GaTl2Ni3 (P63/mmc) | DFT (PBE) | volume: 15.7 Å³/atom
ordered Hf0.5Ti0.5O2 (I41/amd) | SevenNet-0 (machine-learned potential) | volume: 10.1 Å³/atom
InBiS2Te (Imm2) | DFT (PBE) | volume: 39.2 Å³/atom
Sn5Si9 (Imm2) | DFT (PBEsol) | volume: 24.6 Å³/atom
L10 FePd (P4/mmm) | DFT (r2SCAN) | volume: 13.7 Å³/atom
ordered Hg0.5Zn0.5Se (P3m1), uniaxially strained by -1% along [0001] | DFT (PBE) | volume: 27.5 Å³/atom
Hf4CN3 (C2/m), -1.5% (001) biaxial strain | CHGNet 0.3.0 (machine-learned potential) | volume: 11.8 Å³/atom
VScCa2O6 (I4/m), +2% (001) biaxial strain | SevenNet-0 (machine-learned potential) | volume: 12.2 Å³/atom
indium nitride (InN) | DFT (LDA) | volume: 15.1 Å³/atom; vs lab value: volume 15.39 Å³/atom (diffraction)
Y3Al2 (P42/mnm), +2.4% uniaxial strain along [001] | DFT (PBE) | volume: 26.2 Å³/atom
titanium nitride (TiN), -2% (110) biaxial strain | DFT (PBE) | volume: 9.4 Å³/atom; vs lab value: unstrained TiN (Fm-3m): volume 9.51 Å³/atom (diffraction)
Al2Ga3InN6 (P3m1), -1% (11-20) biaxial strain | PET-MAD-S 1.6 (machine-learned potential) | volume: 11.6 Å³/atom
B2 AgMg (Pm-3m), under 4 GPa | MACE-MPA-0 (machine-learned potential) | volume: 17.4 Å³/atom; vs lab value: AgMg (Pm-3m) at ambient pressure: volume 17.64 Å³/atom (diffraction)
β-brass (ZnCu) | rSCAN | volume: 12.5 Å³/atom; vs lab value: volume 12.77 Å³/atom (diffraction)
CuAl (R-3m), -1% (0001) biaxial strain | MACE-MPA-0 (machine-learned potential) | volume: 13.5 Å³/atom; vs lab value: unstrained CuAl (C2/m): volume 14.03 Å³/atom (diffraction)
TaVS5 (I4mm) | DFT (PBEsol) | volume: 30.9 Å³/atom